We ran r2SCAN+D4 on CuHgSCl [Pmc2_1, #26] and found that its holes' least distance to the next band, among the states near their edge is 0.00 eV, its hole mass in the lightest direction is 0.44 mₑ, its hole mass in the heaviest direction is 42.11 mₑ, its holes' distance to the next band at their edge is 0.03 eV, its ratio of the heaviest to the lightest hole mass within the layers is 11.4 and its hole mass in the lightest direction within the layers is 0.44 mₑ.
We ran r2SCAN+D4 on Ge2Br [P-3m1, #164] and found that its holes' least distance to the next band, among the states near their edge is 0.00 eV, its hole mass in the lightest direction is 0.32 mₑ, its hole mass in the heaviest direction is 3.79 mₑ, its holes' distance to the next band at their edge is 0.00 eV and its mean electron mass within the layers is 0.08 mₑ.
When tetragonal AgI [P4/nmm] is calculated with r2SCAN+D4, the holes' least distance to the next band, among the states near their edge is 0.00 eV, the hole mass in the lightest direction is 0.72 mₑ, the hole mass in the heaviest direction is 0.93 mₑ, the holes' distance to the next band at their edge is 0.00 eV, the mean hole mass within the layers is 0.72 mₑ and the distance from the electrons' edge to the other spin's is 0.00 eV.
When WS2 (single-layer 2H, P63/mmc) is measured, the hole mass is 0.45 m_e (monolayer, doped, 85 K, ARPES). We ran r2SCAN+D4 on 2H-tungsten disulphide [P6_3/mmc, #194] and found that its holes' least distance to the next band, among the states near their edge is 0.62 eV, its hole mass in the lightest direction is 0.65 mₑ, its hole mass in the heaviest direction is 0.75 mₑ, its holes' distance to the next band at their edge is 1.12 eV and its mean hole mass within the layers is 0.65 mₑ.
When α-chromic oxide is calculated with r2SCAN+U+rVV10, the holes' least distance to the next band, among the states near their edge is 0.00 eV, the hole mass in the lightest direction is 5.24 mₑ, the hole mass in the heaviest direction is 5.36 mₑ and the holes' distance to the next band at their edge is 0.26 eV.
When the cesium manganese chromium bromide CsMnCrBr6 [R3, #146] is calculated with r2SCAN+U+rVV10, the holes' least distance to the next band, among the states near their edge is 0.00 eV, the hole mass in the lightest direction is 1.78 mₑ, the hole mass in the heaviest direction is 2.51 mₑ and the holes' distance to the next band at their edge is 0.03 eV.
When the tungsten molybdenum selenide WMo2Se6 [P3m1, #156] is calculated with r2SCAN+D4, the holes' least distance to the next band, among the states near their edge is 0.09 eV, the hole mass in the lightest direction is 0.87 mₑ, the hole mass in the heaviest direction is 2.01 mₑ, the holes' distance to the next band at their edge is 0.39 eV and the mean hole mass within the layers is 0.87 mₑ.
We ran r2SCAN+D4 on the lutetium copper selenide LuCuSe2 [Pnma, #62] and found that its holes' least distance to the next band, among the states near their edge is 0.00 eV, its hole mass in the lightest direction is 0.50 mₑ, its hole mass in the heaviest direction is 0.99 mₑ, its holes' distance to the next band at their edge is 0.08 eV and its limited density-of-states mass of the electrons is 1.33 mₑ.